First-principles data

MACE-MPA-0 (machine-learned potential) gives trigonal In$_2$NP [P3m1] (remark: without LO-TO splitting) a top zone-centre optical mode of 473 cm^-1.

r2SCAN meta-GGA gives rock salt LiCl [Fm$\bar{3}$m] (-1% biaxial strain in the (001) plane) a mean atomic volume of 16.5 Å3/atom. Experimentally, unstrained LiCl (Fm-3m) has a volume of 17.00 Å³/atom (diffraction).

DFT-LDA predicts that rhombohedral ordered FeHf$_{0.5}$Ti$_{0.5}$O$_3$ [R3] (at 3 GPa) has a unit-cell edge length a of 4.812 Å, a unit-cell edge length c of 14.05 Å, a density of 7.674 g/cm^3, a ⟨d$_{NN}$⟩ of 1.923 Å, a shortest Hf–X distance (X in the first shell) of 2.002 Å and a d$_{max}$ from Hf to its first coordination shell of 2.113 Å.

PET-OMat-S (machine-learned potential) predicts that tetragonal TiTaNb$_5$N$_7$ [I4mm] has a formation energy from the elements of -1.09 eV per atom.

GGA-PBE gives trigonal NbWC [P3m1] (-1% uniaxial strain along [11-20]) an average DOS within approximately ±0.2 eV of the Fermi level of 0.362 states/eV per atom and a Fermi-surface average of v$_F$ of 6.341 10⁵ m/s.

GGA-PBE predicts that hexagonal Lu [P6$_3$/mmc] (-1.5% uniaxial strain along [0001]) has an average DOS within approximately ±0.2 eV of the Fermi level of 1.671 states/eV per atom, a Fermi-surface average of v$_F$ of 3.071 10⁵ m/s and a uniaxial stress (tension positive) of -1.387 GPa.

r2SCAN meta-GGA gives tetragonal Y$_2$CuGa$_8$ [P4/mmm] (+0.5% uniaxial strain along [100]) a mean atomic volume of 18.4 Å3/atom.

MACE-MPA-0 (machine-learned potential) gives monoclinic LiO$_3$Cl [P2$_1$/m] a mean atomic volume of 13.4 Å3/atom.

GGA-PBEsol gives tetragonal CdZn$_2$S$_2$Se [I$\bar{4}$m2] (remark: without LO-TO splitting) a top zone-centre optical mode of 307 cm^-1.

r2SCAN meta-GGA predicts that orthorhombic ordered In$_{0.5}$Al$_{0.5}$P$_{0.5}$Sb$_{0.5}$ [Pmm2] (remark: without LO-TO splitting) has a top zone-centre optical mode of 364 cm^-1.

r2SCAN meta-GGA gives rock salt TiN [Fm$\bar{3}$m] a mean atomic volume of 9.5 Å3/atom. When TiN (Fm-3m) is measured, the volume is 9.49 Å³/atom (diffraction).

PBE+D3(BJ) gives orthorhombic HfGeTi$_2$O$_8$ [Pmm2] (+2.25% shear strain between [010] and [001]) a ⟨d$_{NN}$⟩ of 1.898 Å, a shortest Hf–X distance (X in the first shell) of 1.927 Å and a d$_{max}$ from Hf to its first coordination shell of 2.029 Å.

r2SCAN meta-GGA predicts that NaCl-type SrS (+3% uniaxial strain along [001]) has a calculated lowest direct bandgap of 3.399 eV. As measured, unstrained SrS (NaCl type, Fm-3m) has a smallest direct gap of 4.83 eV (single crystal, 2 K, direct gap at X point).

GGA-PBE gives tetragonal Li$_3$SbO$_4$ [I4/mmm] a mean atomic volume of 9.9 Å3/atom. In experiments on Li3SbO4 (P2/c), the volume is 9.49 Å³/atom (293 K, diffraction).

mBJ gives dolomite CaMgC$_2$O$_6$ [R$\bar{3}$] (remark: doubtful) a directional harmonic mean hole mass ⟨1/m$_h$*⟩⁻¹ of 6.189 m_e.

WC gives cubic ordered In$_{0.5}$Ga$_{0.5}$Sb [F$\bar{4}$3m] a formation energy from the elements of -0.08 eV per atom.